Computed values

1. zinc-blende SiGe in F-43m: GGA-PBEsol average volume per atom 21.5 A^3/atom
2. Ba2Ni2Al in Immm, at the lattice parameters of Ca2Ni2Al: GGA-PBEsol DOS near EF (about ±0.2 eV) 0.677 states/eV per atom
3. CsAgO2 in Pmmm: HSE12 calculated direct band gap 3.119 eV
4. AlB2-type tantalum diboride in P6/mmm: r2SCAN meta-GGA bulk modulus 317 GPa; vs measured: bulk modulus = 336.3 GPa (AlB2-type hexagonal, powder, equation of state from high-pressure X-ray diffraction)